First-principles data

We ran PBEsol+DMFT on TaTiFe4 (F-43m) and found that its largest lasting moment of a d shell in the paramagnet is 0.784 μB, its largest instantaneous moment of a d shell is 1.971 μB and its mass enhancement of the quasiparticles is 1.963.
When Mg2Zn2S3Te (Amm2) (at 2 GPa) is calculated with HSE06, the theoretical smallest direct gap is 2.044 eV.
When KTaO3 (Pm-3m) (+0.75% isotropic strain within the (110) plane) is calculated with r2SCAN, the density is 6.906 g/cm³, the mean distance to the nearest neighbour is 2.165 Å, the shortest distance from Ta to its first shell of neighbours is 2.001 Å, the longest distance from Ta to its first shell of neighbours is 2.013 Å and the strain normal to the (110) plane is -0.489 %. As measured, unstrained KTaO3 (cubic perovskite, Pm-3m) has a density of 7.022 g/cm³ (calculated from crystal structure).
We ran r2SCAN on ordered Mg0.25Zn0.75O (P-4m2) and found that its mean lattice thermal conductivity at 300 K is 31.65 W/(m K), its lattice thermal conductivity across the c axis at 300 K is 34.74 W/(m K), its lattice thermal conductivity along the c axis at 300 K is 25.48 W/(m K) and its mean lattice thermal conductivity at 300 K with a single isotope of each element is 34.28 W/(m K).
When Rb4SiCN4 (C2/m) is calculated with r2SCAN, the theoretical band gap is 1.48 eV.
When CaMgZnWO6 (R3) is calculated with PBEsol, the theoretical band gap is 3.11 eV.
We ran HSE06 on LiTlS (P3m1) and found that its theoretical smallest direct gap is 2.597 eV.
We ran SG4 on ordered InP0.25As0.25Sb0.5 (P-42m) and found that its volume is 30.4 Å³/atom.
When ordered Hg0.5Cd0.5S0.5Te0.5 (R3m) is calculated with PET-MAD-S 1.6 (machine-learned potential), the energy of formation is -0.39 eV/atom.
We ran BLYP on Heusler TiCo2Al (Fm-3m) and found that its density of states within about 0.2 eV of the Fermi level is 0.436 states/eV per atom, its mean Fermi velocity is 3.243 10⁵ m/s, its spin polarisation near the Fermi level is 84.44 % and its largest spin moment on one atom is 0.615 μB. Experimentally, TiCo2Al (Fm-3m) has an ordered moment of 0.35 μB (for Co).
When NaLiCdO2 (P3m1) (+3% equibiaxial strain in (11-20), other strain components zero) is calculated with AM05, the theoretical band gap is 0.82 eV.
When Bi4O7 (P-1) (+3% isotropic strain within the (100) plane) is calculated with PBEsol, the energy relative to the unstrained cell is 13.50 meV/atom and the mean in-plane stress, positive in tension is 4.364 GPa.